DFT results

When an As_Si center (site 2 of 2) in NiSi3P4 (space group Fmm2) (+0.75% (110) epitaxial strain, dopant fraction 1/12) is calculated with PBE (remark: doubtful: it includes the strain energy of another functional's geometry), the ΔE_sub is 1.66 eV.
Experiment gives the (110) surface of InP (F-43m) an ionisation energy of 5.85 eV ((110) face, photoemission). We ran HSE06@PBE on zinc-blende indium(III) phosphide (1 1 0) (space group F-43m) (6.3 Å thin film) and found that its ionization potential (IP) is 5.62 eV.
We ran PBEsol on Si2GeC (space group P-4m2) and found that its density of states within about 0.4 eV of the Fermi energy is 0.198 states/eV per atom.
We ran PET-OMat-S (machine-learned potential) on the (11-20) surface of PtAg (space group P-6m2) (4.2 Å film) and found that its surface energy γ is 1.43 J m⁻².
As measured, Fe (Im-3m) has a volume of 11.84 Å³/atom (diffraction). When iron (space group Fm-3m) is calculated with PBE (remark: doubtful), the mean atomic volume is 10.4 Å^3/atom.
We ran PBE on NaLiCl2 (1 1 0) (space group P4/mmm) (8.1 Å thin film) (remark: doubtful: it includes the strain energy of another functional's geometry) and found that its surface energy γ is 0.09 J m⁻².
When Pt3Au2Ag (space group Amm2) is calculated with WC, the density of states within about 0.4 eV of the Fermi energy is 0.548 states/eV per atom.
When W2MoS5Se (space group Cm) is calculated with rev-vdW-DF2, the hole effective mass (harmonic mean over directions) is 0.656 mₑ.
When a S_N center in cubic spinel germanium(IV) nitride (substitution level 1/16) is calculated with PBEsol, the ΔE_sub is 2.44 eV.
In the lab, TiCu (P4/nmm) shows a formation enthalpy of -22.25 kJ/mol (calorimetry). When TiCu (space group Amm2) is calculated with MS2 (remark: doubtful: it includes the strain energy of another functional's geometry), the formation enthalpy is 0.07 eV/atom.
When Nb2AsP (space group Imm2) is calculated with SevenNet-0 (machine-learned potential), the mean atomic volume is 17.2 Å^3/atom.
When a neutral N vacancy (next to 6 Sc) in Sc3AlN4 (space group Pm-3m) (32-atom cell) is calculated with PBE (remark: doubtful), the total spin moment m_s of the cell is 0.287 Bohr magnetons and the maximum local spin moment is 0.012 Bohr magnetons.
We ran vdW-DF-cx on the (11-20) surface of TiRh (space group R-3m) (5.9 Å film) and found that its density of states within about 0.2 eV of the Fermi energy is 1.028 states/eV per atom.
We ran PBE on the (100) surface of Ru2PSb (space group Pmn21) (6.3 Å film) and found that its ⟨d_NN⟩ is 2.359 Å, its vertical distance between the film's topmost and bottommost nuclei is 6.017 Å and its min. internuclear distance is 2.239 Å.
When a B_P^{0} center in zinc-blende boron phosphide (space group F-43m) (supercell of 54 atoms) is calculated with PBEsol (remark: doubtful), the total spin moment m_s of the cell is 0.132 Bohr magnetons and the maximum local spin moment is 0.011 Bohr magnetons.
In experiments on AlN (P63mc), the ionisation energy is 9.5 eV (air-exposed epitaxial film, unchanged after sputter and anneal, synchrotron ARUPS). When the (001) surface of AlN (space group Fm-3m) (10.1 Å film) is calculated with rVV10, the ionization potential (IP) is 4.91 eV.